Computed values

Na6SiWO8 (P2) (+1% (100) biaxial strain) was studied in DFT-PBEsol, where its volume per atom equals 11.9 A^3/atom. Ca2CdCr3O9 (P21/m) was studied in PBE+U, where its volume per atom equals 11.0 A^3/atom. Within SevenNet-0 (machine-learned potential), Ru2Ge (P63/mmc) (4.5 GPa) is found to have a volume per atom of 14.0 A^3/atom. MgO (1.5 GPa) was studied in DFT-r2SCAN, where its volume per atom equals 9.2 A^3/atom. In experiments on MgO (Fm-3m) at ambient pressure, the volume is 9.35 Å³/atom (300 K, diffraction). RuNbN2 (P4/mmm) (6 GPa) was studied in DFT-PBE, where its volume per atom equals 10.2 A^3/atom. Within SevenNet-0+D3(BJ) (machine-learned potential), CdO (F-43m) is found to have a volume per atom of 16.7 A^3/atom. In the lab, CdO (Fm-3m) shows a volume of 12.94 Å³/atom (diffraction). Within PBE+U, Gd2Cu2Pb (P4/mbm) is found to have a volume per atom of 22.7 A^3/atom. TaNbAsP (Imm2) was studied in DFT-PBE, where its volume per atom equals 16.8 A^3/atom. bcc Fe (+2% (001) biaxial strain) was studied in DFT (LDA), where its volume per atom equals 10.6 A^3/atom. Measurements on unstrained Fe (Im-3m) find a volume of 11.64 Å³/atom (10 K, diffraction). GeScInTe4 (Cmme) was studied in DFT-PBE, where its volume per atom equals 30.5 A^3/atom. Within DFT-PBE, BePbAs2 (R3m) (-2.4% uniaxial strain parallel to [11-20]) is found to have a volume per atom of 23.8 A^3/atom. Within DFT-PBEsol, InBa2NbO6 (P4/mmm) is found to have a volume per atom of 14.3 A^3/atom. Within PET-OMat-S+D3(BJ) (machine-learned potential), ordered Sc0.6In0.4N (C2/m) (-0.75% uniaxial strain parallel to [001]) is found to have a volume per atom of 11.8 A^3/atom. Within RPBE, PbZnSeTe (P3m1) is found to have a volume per atom of 35.9 A^3/atom. Within DFT-PBE, NiCu (I41/amd) (+2.25% (001) biaxial strain) is found to have a volume per atom of 11.4 A^3/atom. Within SevenNet-0 (machine-learned potential), Mg4ZnO5 (R-3m) (-0.5% uniaxial strain along [0001]) is found to have a volume per atom of 9.7 A^3/atom. Within PBE+U, Ca2IrCrO6 (P-1) is found to have a volume per atom of 11.6 A^3/atom. FeRu (Pm-3m) (+2% (001) biaxial strain) was studied in CHGNet 0.3.0 (machine-learned potential), where its volume per atom equals 12.7 A^3/atom. ordered Sn0.25Si0.75O2 (C2) was studied in rigid-ion Morse (force field), where its volume per atom equals 14.8 A^3/atom. PtIn2 (Fm-3m) was studied in WC, where its volume per atom equals 21.4 A^3/atom. In experiments on PtIn2 (Fm-3m), the volume is 21.48 Å³/atom (diffraction). cubic HfO2 was studied in DFT-PBEsol, where its volume per atom equals 10.5 A^3/atom. In the lab, it shows a volume of 11.15 Å³/atom (diffraction). rock-salt SrSe was studied in DFT (LDA), where its volume per atom equals 28.9 A^3/atom. As measured, it has a volume of 30.23 Å³/atom (diffraction). Within DFT-PBE, NaMo3Se3 (P63/m) (-1.5% (11-20) biaxial strain) is found to have a volume per atom of 21.4 A^3/atom. Within PET-MAD-S 1.6 (machine-learned potential), InGaPSb (Pmm2) (-1.6% (010) biaxial strain) is found to have a volume per atom of 26.5 A^3/atom. NbO2 (I41/amd) (-1% (110) biaxial strain) was studied in DFT (LDA), where its volume per atom equals 11.3 A^3/atom. Experiment gives unstrained NbO2 (I41/a) a volume of 11.72 Å³/atom (diffraction). Within DFT (LDA), Sn4CGe3 (Amm2) is found to have a volume per atom of 23.9 A^3/atom. TiW (Cmmm) was studied in PET-MAD-S 1.6 (machine-learned potential), where its volume per atom equals 16.1 A^3/atom. Within MACE-MPA-0 (machine-learned potential), PdNiSi2 (Pmc21) (+2% (100) biaxial strain) is found to have a volume per atom of 13.5 A^3/atom. ordered SnTe1.5S0.5 (Cm) (-1.5% (010) biaxial strain) was studied in rev-vdW-DF2, where its volume per atom equals 29.0 A^3/atom. Within DFT-PBEsol, TaNbV2O10 (Pm) (+1.2% (100) biaxial strain) is found to have a volume per atom of 13.1 A^3/atom. In2AlGaO6 (R3) was studied in DFT-PBE, where its volume per atom equals 11.3 A^3/atom. ordered Ga0.25Al0.75N (P-43m) (+0.8% (001) biaxial strain) was studied in PET-OMat-S (machine-learned potential), where its volume per atom equals 11.0 A^3/atom.